{"compound": "In8P7As", "space_group": "R3m", "method": "PBEsol", "min. optical phonon freq. at Γ (imag. as negative) [cm-1]": 25.82, "κ_l,avg (300 K) [W/(m·K)]": 30.57, "κ_ph(300 K) perpendicular to the c axis [W/(m·K)]": 32.07, "phonon thermal conductivity along the c-axis at 300 K [W/(m·K)]": 27.58, "mean κ_lat of the monoisotopic crystal at T = 300 K [W/(m·K)]": 30.72}
{"compound": "Sr2GeO4", "space_group": "I4/mmm", "system": "+2% biaxial strain in the (001) plane, other dimensions held", "method": "PBEsol", "low-frequency dielectric constant": 22.8}
{"compound": "CdF2", "space_group": "Pnma", "method": "r2SCAN", "volume [Å3/atom]": 12.0, "observed": "CdF2 (Fm-3m): volume = 13.03 Å³/atom (diffraction)"}
{"compound": "ZnCdSn2P3As", "space_group": "P1", "system": "-1% (001) biaxial strain", "method": "MACE-MPA-0 (machine-learned potential)", "remark": "without LO-TO splitting", "highest optical phonon frequency at Γ [cm-1]": 315}
{"compound": "FrCs3Br4", "space_group": "Cmmm", "method": "PET-MAD-S 1.6 (machine-learned potential)", "min. optical phonon freq. at Γ (imag. as negative) [cm-1]": 18.09}
{"compound": "SrZnSn", "space_group": "P63/mmc", "method": "r2SCAN+SOC", "volume [Å3/atom]": 28.2}
{"compound": "SrBi2Al2O7", "space_group": "R32", "method": "MACE-MPA-0 (machine-learned potential)", "min. optical phonon freq. at Γ (imag. as negative) [cm-1]": -44.74}
{"compound": "BaCaGa", "space_group": "P4/nmm", "method": "HSE06", "bulk modulus B [GPa]": 20}
{"compound": "Na2AgCl3", "space_group": "Immm", "system": "+1% (001) biaxial strain", "method": "HSE06", "calculated VBM–CBM gap [eV]": 3.99}
{"compound": "TiSi2C3", "space_group": "I-4m2", "system": "-0.75% axial strain in the [001] direction", "method": "HSE06", "calculated minimum direct energy gap [eV]": 1.695}
{"compound": "AgInGa4S4Se4", "space_group": "P-42m", "method": "HSE06", "unit-cell edge length a [Å]": 5.388, "c [Å]": 11.82, "ρ_calc [g/cm3]": 4.575, "mean distance to the closest neighbouring atom [Å]": 2.401, "minimum distance from In to its nearest neighbors [Å]": 2.477, "longest In–neighbour distance in the first coordination sphere [Å]": 2.477}
{"compound": "LiBa2AgSb2", "space_group": "P-6m2", "method": "vdW-DF-cx", "remark": "without LO-TO splitting", "highest optical phonon frequency at Γ [cm-1]": 351}